Computed values

Formula	Symmetry	System	Theory	Volume [Å³ per atom]	experimental value
orthorhombic Mg2ZrIn3	#65	-	r2SCAN	21.7	-
D022 niobium trialuminide	#139	-	r2SCAN	15.7	-
ScAsO3	R3m	-	r²SCAN+rVV10	14.3	-
normal spinel lithium zinc chloride	-	-	r2SCAN	19.6	volume 19.77 Å³/atom (diffraction)
WC-type hafnium monosulfide	-	-	r2SCAN	17.1	-
Sr5Nb5O17	Immm	-	PBEsol	13.7	Sr5Nb5O17 (Pnnm): volume 13.62 Å³/atom (295 K, diffraction)
monoclinic Cu16Hg7ReSi8Te24S8	#8	-	r2SCAN	25.5	-
tetragonal Ag16BiMg7O32	#82	-	PBEsol	11.5	-
orthorhombic Fe5Ga3Si2	#63	-	r2SCAN	13.2	-
orthorhombic ZrNiSi2	#55	-	r2SCAN	14.4	-
Zr2CS MAX phase	P63/mmc	-	r2SCAN	15.5	volume 15.12 Å³/atom (diffraction)
rhombohedral zinc tin diarsenide	#160	-	r²SCAN+rVV10	25.0	ZnSnAs2 (I-42d): volume 25.04 Å³/atom (diffraction)
orthorhombic MnIr2	#71	-	r2SCAN	13.8	-
orthorhombic Y36Ir12CO12	#25	NSP calculation	r2SCAN	20.1	-
tetragonal CdAu2F8	#124	-	r2SCAN	15.5	volume 15.55 Å³/atom (diffraction)
hexagonal SrPd6Ga4	#187	-	r²SCAN+rVV10	16.5	-